First-principles data

yttrium molybdenum oxide (Y₅Mo₂O₁₂) (space group C2/m)
functional: r2SCAN
computed band-gap energy: 0.4 eV

IrMn intermetallic (space group P4/mmm)
functional: MACE-MPA-0 (machine-learned potential)
average volume per atom: 14 Å^3/atom
measured: volume = 13.53 Å³/atom (diffraction)

ScSiSe₃ (space group R3̄)
functional: PET-MAD-S 1.6+D3(BJ) (machine-learned potential)
single-crystal elastic constant C44: 9.62 GPa
Voigt-Reuss-Hill Poisson ratio ν_VRH: 0.236

magnesium platinum palladium antimonide (MgPt₄PdSb) (space group P4/mmm), under biaxial strain of +1.5% in the (001) plane
functional: r2SCAN
computed band-gap energy: 0.0 eV

manganese niobium gallium carbide (MnNbGaC) (space group P6̄m2)
functional: PET-OMat-S (machine-learned potential)
ΔEf: -0.3 eV/atom

calcium selenide (Ca₂Se₃) (space group P1̄)
functional: r2SCAN
ΔEf: -1.7 eV/atom

ZnAl2Se4 (space group R-3m)
functional: LDA
average volume per atom: 23 Å^3/atom
measured: ZnAl2Se4 (I-4): volume = 23.58 Å³/atom (diffraction)

Cr₅Ge₃C (space group P6₃/mcm), uniaxial strain ε = -2.4% along [0001]
functional: r2SCAN
mean density of states in a window of roughly ±0.4 eV centred on EF: 0.669 states/eV per atom
spin polarisation in the vicinity of the Fermi level: 23.66 %
largest on-site spin moment: 2.179 Bohr magnetons

MnPt2Sn (space group Fm-3m)
functional: r2SCAN
density: 14.15 g/cm^3
average nearest-neighbour interatomic distance: 2.780 Å
lattice parameter along the a axis: 6.421 Å
mean Pt-site bond distance (CN = 8): 2.780 Å

MnFe₁₅ intermetallic (space group Pm3̄m)
functional: vdW-DF2
mean density of states in a window of roughly ±0.4 eV centred on EF: 1.065 states/eV per atom
spin polarisation in the vicinity of the Fermi level: 30.35 %
largest on-site spin moment: 2.427 Bohr magnetons

VMnFeMg intermetallic (space group P4̄3m)
functional: PBEsol
remark: doubtful
energy relative to the ordered F4̄3m structure: -70.09 meV/atom
Voigt-Reuss-Hill Poisson ratio ν_VRH: 0.254
speed of sound (longitudinal, polycrystalline): 6.075 km s⁻¹
transverse elastic wave velocity in the polycrystal: 3.491 km s⁻¹
Debye temperature from elastic constants: 494.4 K

aluminum telluride (Al₂Te₃) (space group I4₁md)
functional: PBEsol
density: 4.188 g/cm^3
average nearest-neighbour interatomic distance: 2.606 Å
lattice parameter along the a axis: 7.671 Å
lattice parameter c: 11.77 Å
mean Al-site bond distance (CN = 4): 2.641 Å
measured: Al2Te3 (hexagonal, P63mc): density = 4.5 g/cm³